Calculated properties

Task: estimate the MGGAC result for Ni2CuIn2 [P-3m1] (-1.5% biaxial strain in the (0001) plane).
Answer: DOS within ~0.2 eV of EF 0.553 states/eV per atom

Q: What does DFT (LDA) give for carbon dioxide [No. 136] (under an applied pressure of 0.5 GPa)?
A: The lowest zone-center optical phonon frequency (negative if imaginary) is 132.0 1/cm.

Q: What does vdW-DF2 give for TaSn2PtS8 [No. 10]?
A: The DOS within ~0.4 eV of EF is 0.241 states/eV per atom.

Q: What does DFT (r2SCAN) give for V5Zn2Al [No. 139]?
A: The DOS within ~0.2 eV of EF is 0.796 states/eV per atom.

Task: estimate the SevenNet-0 (machine-learned potential) result for Sn5STe4 [R-3m] (+2% biaxial strain in the (10-10) plane).
Answer: strain energy per atom 3.788 meV per atom and mean in-plane stress (negative in compression) 1.035 GPa

Task: estimate the HSE12s result for lead iron tantalate [No. 25] (uniaxially strained by +1% along [001]) (remark: not the ground state).
Answer: largest single-site spin moment (m_max) 4.321 μB
As measured, unstrained Pb2FeTaO6 (alloy, R3m) has an ordered moment of 3.08 μB (for Fe, 10 K, neutron powder diffraction).

Q: What does DFT (LDA) give for ZnInBiTe [R3m]?
A: The V/N is 32.6 Å³ per atom.

Q: What does LAK give for nickel monosilicide [No. 5] (remark: doubtful: it includes the strain energy of another functional's geometry)?
A: The energy relative to the ordered Pmmn structure is 177.9 meV per atom.

Q: What does PET-OMat-S (machine-learned potential) give for ScZrCoSi2 [C2/m]?
A: The V/N is 16.0 Å³ per atom.

Q: What does r2SCAN+rVV10 give for C19Cr2Fe3O19Sb2 [No. 2] (-3% [010] uniaxial strain, lateral dimensions fixed) (remark: doubtful)?
A: The hole eff. mass (directional harmonic avg.) is 3.922 m_0.

Q: What does DFT (r2SCAN) give for ordered CaBiO2I0.25Br0.75 [No. 8] (biaxially strained by -1.5% in the (010) plane) (remark: doubtful: the k-points may have missed a band edge, or a crossing of bands)?
A: The electron effective mass is 0.64 m_0.

Q: What does SevenNet-0 (machine-learned potential) give for Zr2Ag2Mg3Sn [No. 69]?
A: The Hill shear modulus is 22.72 GPa, the Young's modulus (Voigt–Reuss–Hill average) is 62.06 GPa, the Voigt-Reuss-Hill Poisson ratio ν_VRH is 0.366, the longitudinal sound speed in the polycrystalline material is 4.264 km s⁻¹, the S-wave velocity of the polycrystalline material is 1.961 km s⁻¹ and the Debye temperature from elastic constants is 239.5 K.

Task: estimate the DFT (r2SCAN) result for Bi2S3O10 [No. 15] (remark: doubtful).
Answer: hole eff. mass (directional harmonic avg.) 3.937 m_0

Q: What does r2SCAN+rVV10 give for Au9Zn2 [No. 12]?
A: The DOS within ~0.4 eV of EF is 0.267 states/eV per atom.

Task: estimate the mBEEF result for Ga7N5P2 [No. 119] (uniaxially strained by +2% along [001]).
Answer: DOS within ~0.4 eV of EF 0.064 states/eV per atom

Q: What does AM05 give for Ge3Si4C3 [No. 8]?
A: The DOS within ~0.2 eV of EF is 0.098 states/eV per atom.

Task: estimate the DFT (r2SCAN) result for wurtzite-derived beta-copper gallium oxide (uniaxially strained by -0.8% along [001]).
Answer: unit-cell parameter a 5.359 Å, b 6.530 Å, unit-cell edge length c 5.398 Å, crystal density 5.811 g/cm³, average nearest-neighbour interatomic distance 1.881 Å and shortest center-to-vertex distance in the O coordination polyhedron 1.851 Å
As measured, CuGaO2 (Pna21) has a = 5.46, b = 6.61, c = 5.274 Å (293 K, diffraction, on the paper's own axes). As measured, unstrained CuGaO2 (R-3m) has a density of 6.034 g/cm³ (X-ray).

Task: estimate the HSE06+D3 result for CIN [No. 160] (under an applied pressure of 4 GPa).
Answer: dilatation ΔV/V -26.47 %

Task: estimate the hybrid DFT (HSE06) result for ordered Mg0.2Cd0.4Hg0.4Se [No. 119] (biaxially strained by -0.8% in the (001) plane).
Answer: calculated min. direct gap 0.958 eV, strain energy per atom 0.564 meV per atom and mean in-plane stress (negative in compression) -0.366 GPa

Q: What does PET-OMat-S (machine-learned potential) give for Au3BiTe4 [C2/m] (remark: without LO-TO splitting)?
A: The highest-frequency Γ mode without LO–TO splitting is 160 1/cm.

Q: What does PET-MAD-S 1.6 (machine-learned potential) give for Pb4Zn2Se5Te [P3m1] (remark: without LO-TO splitting)?
A: The highest-frequency Γ mode without LO–TO splitting is 207 1/cm.

Task: estimate the DD-r2SCANH result for BeCd6Te7 [No. 146].
Answer: calculated min. direct gap 1.961 eV

Q: What does HSE12 give for PtNi6Cu [P4/mmm]?
A: The calculated bandgap is 0.00 eV.

Q: What does LAK give for Cd5HgO6 [C2/m]?
A: The reflectance at 589 nm is 20.41 %, the real part of the complex refractive index at 589 nm is 2.572, the extinction coefficient k at 589 nm is 0.407, the real part of the complex refractive index at 193 nm is 1.905 and the extinction coefficient k at 193 nm is 0.963.